Hf$_4$O$_{12}$SnZn$_3$ (space group Im$\bar{3}$, No. 204) (+1.6% uniaxial strain along [110]) was studied in DFT (PBEsol), where its computed band gap E$_g$ equals 3.4 eV.
Within optB88-vdW, GePdPt$_3$Si$_3$ (space group Pm, No. 6) (+3% biaxial strain in the (100) plane) is found to have an electronic DOS in a window of about ±0.2 eV centered on the Fermi energy of 0.314 states/eV per atom, an energy relative to the unstrained structure of 17.80 meV per atom and an average in-plane normal stress (+ tensile, − compressive) of 5.927 GPa.
Within DFT (PBEsol), GeN$_2$OSi (space group Cm, No. 8) (-2.4% biaxial strain in the (001) plane) is found to have an a-axis lattice constant of 9.949 angstrom, a unit cell dimension b of 2.913 angstrom, a c-axis lattice parameter of 4.816 angstrom, a ρ of 3.860 g/cm^3, a mean nearest-neighbour distance of 1.698 angstrom and a distance from Ge to its farthest first-shell neighbor of 1.836 angstrom.
Within DFT (PBEsol), As$_3$GaIn$_3$Sb (space group Pmm2, No. 25) is found to have a formation energy from the elements of -0.2 eV atom⁻¹.
Within r2SCAN meta-GGA, LaPb2TaO6 (space group Pmm2) is found to have a CBM effective mass of 0.41 m_0.
BeCdSSe (space group Cm, No. 8) was studied in PET-OMat-S (machine-learned potential), where its average volume per atom equals 21 A^3/atom.
Within DFT (PBEsol), HfN$_5$Nb$_4$ (space group Immm, No. 71) (at 5 GPa) is found to have an electronic DOS in a window of about ±0.2 eV centered on the Fermi energy of 0.341 states/eV per atom.
BrCs$_2$F$_6$Te (space group Fm$\bar{3}$m, No. 225) was studied in r2SCAN meta-GGA, where its formation energy from the elements equals -2.3 eV atom⁻¹.
Within PBE+U, B$_2$ErEuPd$_8$ (space group P6/mmm, No. 191) is found to have a formation energy from the elements of -0.6 eV atom⁻¹.
Within r2SCAN meta-GGA, B$_2$Ga$_3$N$_5$ (space group I$\bar{4}$m2, No. 119) is found to have an average volume per atom of 9 A^3/atom.
Within DFT (PBEsol), dinickel germanide (space group P6$_3$/mmc, No. 194) is found to have an electronic DOS in a window of about ±0.2 eV centered on the Fermi energy of 0.597 states/eV per atom.
Cr$_2$F$_8$LiNa (space group Immm, No. 71) was studied in DFT (PBE), where its maximum atom-resolved spin moment equals 2.767 μ_B.
BiSb$_3$Se$_2$Te$_4$ (space group R3m, No. 160) (-3% biaxial strain in the (0001) plane) was studied in PBE+D3(BJ), where its energy relative to the unstrained structure equals 13.96 meV per atom and its average in-plane normal stress (+ tensile, − compressive) equals -2.515 GPa.
In the lab, Pt3Sn (Pm-3m) shows a formation enthalpy of -0.52 eV per atom (give or take 0.022, at 298 K, by direct calorimetry). Within PET-MAD-S 1.6 (machine-learned potential), L12 Pt$_3$Sn (space group Pm$\bar{3}$m, No. 221) is found to have a formation energy from the elements of -0.4 eV atom⁻¹.
fluorite-type stannic oxide (space group Fm$\bar{3}$m, No. 225) was studied in DFT (PBE), where its electronic DOS in a window of about ±0.2 eV centered on the Fermi energy equals 0.030 states/eV per atom.
Within DFT (PBEsol), carbon dioxide (space group P6$_2$22, No. 180) is found to have a CBM effective mass of 1.18 m_0.
Ni2AuIn3 (space group Cmmm) was studied in DFT-LDA, where its computed band gap E$_g$ equals 0.0 eV.
Within SCAN, a sheet of MoS2 is found to have a VBM depth below vacuum of 6.2 eV.
Within DFT (PBEsol), Ge$_3$Ni$_8$Si (space group Pmm2, No. 25) (+1.5% uniaxial strain along [010]) is found to have an electronic DOS in a window of about ±0.4 eV centered on the Fermi energy of 0.552 states/eV per atom, an energy relative to the unstrained structure of 2.068 meV per atom and a tension-positive uniaxial stress of 3.847 GPa.
AsNa$_6$PS$_4$Se$_4$ (space group P1, No. 1) (+1% biaxial strain in the (001) plane) was studied in HSE06@PBE, where its computed band gap E$_g$ equals 2.0 eV.
Within SevenNet-l3i5 (machine-learned potential), In$_3$Mg (space group P4/mmm, No. 123) (started as Cmmm) is found to have a second-order elastic constant C$_{11}$ of 38.36 GPa, a second-order elastic constant C$_{12}$ of 32.96 GPa, a second-order elastic constant C$_{13}$ of 31.42 GPa, a second-order elastic constant C$_{33}$ of 38.34 GPa, a second-order elastic constant C$_{44}$ of -0.60 GPa and an energy difference ΔE with respect to the P4/mmm phase of 0.00 meV per atom.
Within r2SCAN+rVV10, C$_2$Ge$_2$Si$_3$Ta (space group P3m1, No. 156) is found to have an average volume per atom of 15 A^3/atom.
A sheet of Mn2P2S3Te3 (+1% biaxial strain in its plane) was studied in DFT (PBE), where its electronic DOS in a window of about ±0.2 eV centered on the Fermi energy equals 0.361 states/eV per atom, its spin polarisation of the electronic states near the Fermi level equals 52.51 % and its maximum atom-resolved spin moment equals 3.909 μ_B.
Within DFT-LDA, cubic SrVO3 (space group Pm-3m) (-1.5% biaxial strain in the (110) plane, other dimensions held) is found to have an electronic DOS in a window of about ±0.2 eV centered on the Fermi energy of 0.321 states/eV per atom.
Within rSCAN, MoTe$_8$W$_3$ (space group Pm, No. 6) (at 4 GPa) is found to have an electronic DOS in a window of about ±0.4 eV centered on the Fermi energy of 0.276 states/eV per atom.
HfZrSi2O8 (space group I-4m2) (-4.5% biaxial strain in the (110) plane) was studied in PET-OMat-S (machine-learned potential), where its average volume per atom equals 11 A^3/atom.
RbSn2PCl6 (space group P4/mmm) was studied in PET-OMat-S (machine-learned potential), where its average volume per atom equals 32 A^3/atom.
Within DFT (PBE), CdCuF$_3$ (space group P2/m, No. 10) is found to have a formation energy from the elements of -1.6 eV atom⁻¹.
A nanosheet of HfS$_4$Zr was studied in DFT-LDA, where its computed band gap E$_g$ equals 1.0 eV.
In the lab, WS2 (P63/mmc) shows a band gap of 1.35 eV (indirect, bulk). tungstenite (tungsten disulphide) (space group P6$_3$/mmc, No. 194) was studied in GFN1-xTB (tight binding) (remark: doubtful: it relaxed to a cell whose proportions differ from the given one's by over 8%), where its computed band gap E$_g$ equals 1.8 eV.
Measurements on unstrained WSe2 (layer-type, P63/mmc) find a band gap of 1.2 eV. Within HSE06@PBE, 2H-tungsten diselenide (+1.6% biaxial strain in the (0001) plane, other dimensions held) is found to have a computed band gap E$_g$ of 1.3 eV.
Experimentally, SnO (P4/nmm) has a formation enthalpy of -280.7 kJ/mol (298 K). stannous oxide (space group Cmce, No. 64) (started as Cmc21) was studied in MACE-MPA-0 (machine-learned potential) (remark: doubtful: it includes the strain energy of another functional's geometry), where its formation energy from the elements equals -1.3 eV atom⁻¹.